Computed values

1. BeZnO2 (I-42d): r²SCAN calculated largest E_g near the Fermi energy 3.228 eV, calculated energy separation between the highest filled and lowest empty states 3.228 eV
2. BaPbSSe (R3m), neutral v_Se center, 28-atom cell: LAK calculated largest E_g near the Fermi energy 1.516 eV, calculated energy separation between the highest filled and lowest empty states 1.516 eV
3. ordered In0.5Ga0.5Se, neutral v_Ga center in a sheet, 48-atom cell: LDA (remark: doubtful: the moment doesn't fit the electron count, so bands are partly filled on this k-mesh) calculated largest E_g near the Fermi energy 1.090 eV, calculated energy separation between the highest filled and lowest empty states 0.000 eV
4. Mg3B2S6 (Pnnm): PW91 calculated largest E_g near the Fermi energy 1.806 eV, calculated energy separation between the highest filled and lowest empty states 1.806 eV
5. cesium calcium hydride (CsCaH3) (R-3m), neutral O_i center, under -1% of biaxial strain in the (111) plane (on the ordered crystal's own axes), 45-atom cell: LDA calculated largest E_g near the Fermi energy 2.601 eV, calculated energy separation between the highest filled and lowest empty states 2.601 eV
6. wurtzite ZnSe (P63mc), Sb substituting for Se, under +0.75% of biaxial strain in the (0001) plane, 1 in 18: HSE (remark: doubtful) calculated largest E_g near the Fermi energy 1.463 eV, net μ_spin per cell 1 Bohr magnetons, maximum atom-resolved spin moment 0.247 Bohr magnetons; vs experiment: undoped ZnSe (wurtzite, P63mc): band gap = 2.83 eV (300 K, direct)
7. Cd4SSe2Te (Pm), under -1% of biaxial strain in the (001) plane (on the ordered crystal's own axes): HSE06@PBE calculated largest E_g near the Fermi energy 1.010 eV, calculated energy separation between the highest filled and lowest empty states 1.010 eV
8. arsenic selenide (As2Se3) (C2/m): PBE+D3(BJ) calculated largest E_g near the Fermi energy 0.502 eV, calculated energy separation between the highest filled and lowest empty states 0.502 eV; vs experiment: As2Se3 (amorphous): optical gap = 1.76 eV (Tauc plot)
9. Mg5ZnO6 (P2/m), neutral Mg vacancy (site 2 of 3), 24-atom cell: PBE+D3(BJ) calculated largest E_g near the Fermi energy 3.571 eV, calculated energy separation between the highest filled and lowest empty states 0.000 eV
10. Na5MnO4 (Pmn21), N_O center (site 1 of 3), 12.5% N: TPSS calculated largest E_g near the Fermi energy 0.354 eV, calculated energy separation between the highest filled and lowest empty states 0.310 eV
11. Mg2CdZnO4 (Cm): revPBE calculated largest E_g near the Fermi energy 1.464 eV, calculated energy separation between the highest filled and lowest empty states 1.464 eV
12. ordered W0.5Mo0.5S2 (R3m), neutral W_Mo center, 24-atom cell: HSE06@PBE calculated largest E_g near the Fermi energy 1.334 eV, calculated energy separation between the highest filled and lowest empty states 1.334 eV; vs experiment: W0.5Mo0.5S2 (R3m): band gap = 2.2 eV (nanostructure, 1 layer, 295 K, scanning tunnelling spectroscopy)